Calculated properties

Experimentally, F1 Tl1 (Pma2) has a volume of 21.63 Å³/atom (diffraction). We ran r2SCAN+rVV10 on F1 Tl1 (Cmcm, orthorhombic) and found that its cell volume per atom is 25.1 Å³/atom. We ran r2SCAN+rVV10 on Ac2 Ge1 I2 (R3̄m, rhombohedral) and found that its electron band mass is 0.47 m_e.